Within r2SCAN, AlN<sub>5</sub>Ti<sub>3</sub> (P3m1) is found to have a volume per atom of 10.7 Å^3/atom.
Within r2SCAN, Al<sub>2</sub>FeTi (I4/mmm) is found to have a mass density of 4.61 g cm⁻³, a formation energy with respect to competing phases of 158 meV atom⁻¹, an E<sub>coh</sub> of 4.36 eV atom⁻¹ and a density of states at the Fermi level of 0.54 per eV per atom.
Within HSE06, O<sub>8</sub>PoW<sub>2</sub> (Fd-3m) is found to have a computed band gap E<sub>g</sub> of 5.07 eV.
The (10-14) surface of rhombohedral bismuth iron oxide was studied in r2SCAN+U, where its surface energy per unit area equals 1.02 J/m2.
Within r2SCAN, MoOs<sub>6</sub>Re (P-6m2) is found to have a shear elastic modulus of 252 GPa and an elastic modulus of 625 GPa.
FeSi3 (Cmce) was studied in r2SCAN, where its formation enthalpy equals 0.09 eV atom⁻¹.
Within r2SCAN+DMFT at 600 K with a fixed double counting, C<sub>6</sub>CrHf<sub>12</sub>Sn<sub>5</sub> (P-62m) (double counting: fixed, bands: r2scan, kelvin: 600) is found to have a share of the density of states projected onto magnetic ions at the poorer gap edge in dynamical mean-field theory (0 if there is no gap or a wide band sets it) of 0.00 %.
NiSe<sub>5</sub>Te (Immm) was studied in r2SCAN+rVV10, where its magnetic moment equals 0.00 μB/atom.
AlFO<sub>2</sub>Sr (P1) was studied in r2SCAN, where its computed smallest direct gap equals 4.51 eV.
Within r2SCAN+rVV10, CoNi<sub>2</sub>Sb<sub>4</sub>Ti (P3m1) is found to have a volume per atom of 18.6 Å^3/atom.
Within r2SCANh, sodium tetrahydridogallate (I4<sub>1</sub>/amd) is found to have a mass of H<sub>2</sub> liberated in step 1 per unit mass of starting material of 2.08 %.
Ti3MoMn4 (Im-3m) was studied in r2SCAN, where its computed band gap E<sub>g</sub> equals 0.00 eV.
Within r2SCAN+U, potassium vanadyl phosphate (P4/n) is found to have a formation enthalpy of -2.55 eV atom⁻¹.
The (0001) surface of monocalcium ferrite (R-3m) was studied in r2SCAN, where its surface energy per unit area equals 0.63 J/m2.
Within r2SCAN, reidite (ZrSiO4) (I41/a) is found to have a volume per atom of 9.9 Å^3/atom. Measurements on ZrSiO4 (I41/a) find a volume of 10.09 Å³/atom (diffraction).
Within r2SCAN+U, O<sub>4</sub>Ti<sub>3</sub> (Pmmm) is found to have a maximum atomic magnetic moment μ<sub>max</sub> of 0.85 μ_B, a magnetization of 0.00 T and a min(E<sub>non</sub>-FM) − E<sub>FM</sub> of -181 meV per magnetic atom.